{"formula": "potassium metatitanate (K₂TiO₃)", "sg": "Cmcm, #63", "xc": "r2SCAN meta-GGA", "crystal density [g/cm^3]": 3.04, "energy above the convex hull of competing phases [meV per atom]": -49, "cohesive energy [eV per atom]": 5.14, "measured": "density 3.1 g/cm³ (orthorhombic, 298 K)"}
{"formula": "SrHf(BO3)2", "sg": "R-3", "xc": "r2SCAN meta-GGA", "crystal density [g/cm^3]": 5.25, "energy above the convex hull of competing phases [meV per atom]": -14, "cohesive energy [eV per atom]": 6.96}
{"formula": "Ba₂IrO₄", "sg": "I4/mmm, #139", "xc": "r2SCAN meta-GGA", "shear modulus G [GPa]": 55, "Young's modulus of elasticity [GPa]": 144}
{"formula": "potassium yttrium pyrophosphate (KYP₂O₇)", "sg": "P2₁/m, #11", "xc": "an estimate of Ce³⁺'s light (r²SCAN+U ΔSCF and a learned potential's force constants)", "Ce(III) luminescence Stokes shift (est.) [eV]": 0.16, "estimated FWHM of each of the two Ce³⁺ emission bands at 300 K [meV]": 171}
{"formula": "Cu₄P₁₀Sb", "sg": "R3m, #160", "xc": "r2SCAN meta-GGA", "crystal density [g/cm^3]": 4.21, "energy above the convex hull of competing phases [meV per atom]": 25, "cohesive energy [eV per atom]": 3.59, "density of states at the Fermi level [per eV per atom]": 0.20}
{"formula": "GaSi₃₁Ti₁₆", "sg": "C2, #5", "xc": "r2SCAN meta-GGA", "shear modulus G [GPa]": 120, "Young's modulus of elasticity [GPa]": 283}
{"formula": "TiW", "sg": "Fd3̄m, #227", "xc": "r2SCAN meta-GGA", "maximum atomic magnetic moment μ_max [Bohr magnetons]": 0.66, "magnetisation μ0M [T]": 0.30, "absolute spin polarisation at the Fermi level [%]": 23, "magnetic energy difference ΔE = E_other − EFM (lowest-energy other order) [meV per magnetic atom]": 7}
{"formula": "SnYb", "sg": "P4/mmm, #123", "xc": "r²SCAN+rVV10", "calculated VBM–CBM gap [eV]": 0.00}
{"formula": "Ba₂LaO₆Ta", "sg": "C2/m, #12", "case": "(111̄) surface", "xc": "HSE06, as a correction to r²SCAN", "remark": "edges about 1.0 eV deeper on a face of like energy", "EA (HSE06) [eV]": 0.18, "ionization energy (HSE06) [eV]": 5.30}
{"formula": "chalcopyrite cadmium silicon arsenide", "sg": "I4̄2d, #122", "xc": "HSE06+D3", "calculated VBM–CBM gap [eV]": 1.69, "measured": "band gap 1.6 eV (chalcopyrite, 298 K)"}
{"formula": "La₂MgO₂Se₂", "sg": "P4₂/nmc, #137", "xc": "DD-r²SCANH with spin-orbit coupling", "calculated VBM–CBM gap [eV]": 4.12}
{"formula": "N₄Ta₂Y", "sg": "Cmcm, #63", "xc": "r2SCAN meta-GGA", "crystal density [g/cm^3]": 10.30, "energy above the convex hull of competing phases [meV per atom]": -86, "cohesive energy [eV per atom]": 7.17, "density of states at the Fermi level [per eV per atom]": 0.16}